{"compound": "RhAg₁₈N₆Se₅O₁₈", "space_group": "P1", "method": "r²SCAN", "B_0 [GPa]": 57}
{"compound": "In₂CuAgTe₄", "space_group": "I4̄2m", "method": "r²SCAN+rVV10", "B_0 [GPa]": 49}
{"compound": "YPd8Au2", "space_group": "C2/m", "method": "r²SCAN", "B_0 [GPa]": 158}
{"compound": "PdLa₄Si₃", "space_group": "Pmm2", "method": "r²SCAN", "B_0 [GPa]": 64}
{"compound": "GaInAu₂", "space_group": "P2₁/m", "method": "r²SCAN+rVV10", "B_0 [GPa]": 95}
{"compound": "SnMg₂Gd", "space_group": "P4/mmm", "method": "r²SCAN", "B_0 [GPa]": 54}
{"compound": "Rb₂CN₂", "space_group": "C2/m", "method": "r²SCAN+rVV10", "B_0 [GPa]": 33}
{"compound": "Fe₅Ti₃P₄", "space_group": "Pm", "method": "r²SCAN", "B_0 [GPa]": 171}
{"compound": "WLaBO₆", "space_group": "P2₁", "method": "r²SCAN", "B_0 [GPa]": 113}
{"compound": "skutterudite Os₄LaSb₁₂", "method": "r²SCAN+rVV10", "B_0 [GPa]": 115}
{"compound": "SrGeO₃", "space_group": "P2₁/c", "method": "r²SCAN+rVV10", "B_0 [GPa]": 79, "lab value": "SrGeO3 (Pm-3m): bulk modulus = 194 GPa (powder X-ray diffraction in a diamond anvil cell)"}
{"compound": "Rb₃As", "space_group": "P6₃/mmc", "method": "r²SCAN", "B_0 [GPa]": 12}
{"compound": "InRhHo", "space_group": "P6̄2m", "method": "r²SCAN", "B_0 [GPa]": 110}
{"compound": "CdTe", "space_group": "P6₄22", "method": "r²SCAN+rVV10", "B_0 [GPa]": 48, "lab value": "CdTe (cubic, F-43m): bulk modulus = 42.4 GPa (298 K)"}
{"compound": "ZrHfB₄", "space_group": "Pmmm", "method": "r²SCAN", "B_0 [GPa]": 250}
{"compound": "Ni₄Co₄Fe", "space_group": "I4/mmm", "method": "r²SCAN", "B_0 [GPa]": 215}